Q: What does r2SCAN give for Bi₂CuO₆ [I4/m] (remark: the magnetic order is undecided)?
A: The net magnetic moment μ is 0.00 μ_B/atom.

Q: What does r2SCAN+U give for Cu3Mg16O19 [R-3]?
A: The net magnetic moment μ is 0.00 μ_B/atom.

Q: What does r2SCAN+rVV10 give for Ba₂TiO₄ [I4/mmm]?
A: The modulus of rigidity is 59 GPa and the elastic modulus is 152 GPa.

As measured, CeO2 (Fm-3m) has a volume of 13.20 Å³/atom (diffraction).
Q: What does r2SCAN+U give for ceria (CeO₂)?
A: The atomic volume is 13.4 Å³ per atom.

Task: estimate the r2SCAN+rVV10 result for MgBe31C16 [I-43m].
Answer: atomic volume 7.0 Å³ per atom

Task: estimate the r2SCAN result for Li₄BaSrCaSi₂N₆ [C2].
Answer: D_calc 3.89 g/cc, energy above the convex hull of competing phases 38 meV atom⁻¹ and cohesive energy of the solid 4.39 eV/atom

Task: estimate the r2SCAN+rVV10 result for CsLi₃Ba₄As₃ [P6̄m2].
Answer: D_calc 3.88 g/cc, energy above the convex hull of competing phases 18 meV atom⁻¹, cohesive energy of the solid 3.11 eV/atom and density of states at the Fermi level 0.20 per eV per atom

Q: What does r2SCAN+rVV10 give for Ag3SbS4 [C2]?
A: The formation enthalpy is -0.16 eV/atom.